DFT (PBE) gives ScIn₂GaO₆ (#146) a lattice constant a of 5.391 Å, a lattice constant c of 14.38 Å, a density of 6.062 g/cm³ and a mean distance to the nearest neighbour of 2.048 Å.
In experiments on unstrained HfO2 (P21/c), the volume is 11.53 Å³/atom (diffraction). DFT (LDA) predicts that tetragonal hafnium oxide (+1.5% uniaxial deformation along [001]) has a volume of 11 Å³ per atom.
DFT (PBEsol) gives SnSiO4 (P2) (-0.75% uniaxial strain along [010]) a volume of 15 Å³ per atom.
rigid-ion Morse (force field) gives BaCa₂Ti₃O₉ (#65) (under biaxial strain of +1.5% in the (100) plane, other dimensions fixed) an energy relative to the unstrained cell of 6.602 meV/atom and a mean in-plane stress, positive in tension of 5.743 GPa.
Measurements on InN (F-43m) find a highest zone-centre phonon of 457 cm⁻¹ (film, Raman scattering). GFN1-xTB (tight binding) gives wurtzite InN (P63mc) (-1% biaxial strain in the (10-10) plane) (remark: without LO-TO splitting) a highest zone-center phonon frequency of 437 cm⁻¹.
DFT (PBEsol) predicts that Mg₄Ge₂SnSiN₈ (#1) (remark: doubtful: it includes the strain energy of another functional's geometry) has a formation energy of -0.7 eV per atom.
Experimentally, Ca2Nb2O7 (P21) has a formation enthalpy of -3.153 eV/atom (298.15 K). DFT (PBEsol) gives Ca₂Nb₂O₇ (calcium pyroniobate) (#36) a formation energy of -3.0 eV per atom.
PET-MAD-S 1.6 (machine-learned potential) gives MgCu5S3Se3 (P3m1) a lowest optical phonon at the zone centre (negative if imaginary) of 28.06 cm⁻¹.
vdW-DF2 predicts that SnSrZr₂O₆ (#38) (remark: doubtful: it includes the strain energy of another functional's geometry) has a formation energy of -3.2 eV per atom.
DFT (PBE) predicts that Mn₂SO₄ (#13) (remark: doubtful) has a mean electron effective mass of 5.90 electron masses.
DFT (PBEsol) predicts that AlBN2 (P3m1) has a lowest optical phonon at the zone centre (negative if imaginary) of 301.5 cm⁻¹ and a mean electronic relative permittivity of 4.941.
DFT (PBEsol) predicts that TiGe₂O₆ (#5) (remark: without LO-TO splitting) has a highest zone-center phonon frequency of 944 cm⁻¹.
DFT (PBE) gives CoCu₃Al₈ (#5) (under biaxial strain of +1.5% in the (001) plane, other dimensions fixed) a density of states within about 0.4 eV of the Fermi level of 0.406 states/eV per atom.
r2SCAN+D4 gives Cs₂Tl₂Br₃Cl₃ (#42) a mean electron effective mass of 0.28 electron masses.
Experiment gives ZrN (Fm-3m) a bulk modulus of 248 GPa. DFT (LDA) predicts that rock-salt ZrN (Fm-3m) has a bulk modulus of 282 GPa.
DFT (r2SCAN) gives YPb₃ (#221) (remark: doubtful) a mean Fermi velocity of 6.387 10⁵ m/s.
GLLB-SC gives Zn₃S₂Se (#21) (+2.4% strain along [010], no Poisson relaxation) a computed smallest direct gap of 1.761 eV.
GFN1-xTB (tight binding) gives TiRu₃O₈ (#71) a volume of 10 Å³ per atom.
DFT (LDA) gives Li₂ZrTeO₆ (#146) (remark: doubtful) a hole mass (harmonic mean over directions) of 2.492 m_e.
DFT (LDA) predicts that TiWN₂ (#25) has a volume of 10 Å³ per atom.
PET-MAD-S 1.6 (machine-learned potential) gives LiCuHBr (#156) a volume of 15 Å³ per atom.
DFT (PBE) predicts that MgZn₃Cd₂O₆ (#8) (+1% (100) biaxial strain) has a lattice constant a of 12.36 Å, a lattice constant b of 3.430 Å, a lattice constant c of 8.111 Å, a density of 5.399 g/cm³, a mean distance to the nearest neighbour of 2.039 Å and a shortest distance from Cd to its first shell of neighbours of 2.202 Å.
GW (G₀W₀@PBE) gives LiInBr₄ (#65) a computed band gap of 3.1 eV.
GFN1-xTB (tight binding) gives PtSe (#225) a volume of 19 Å³ per atom.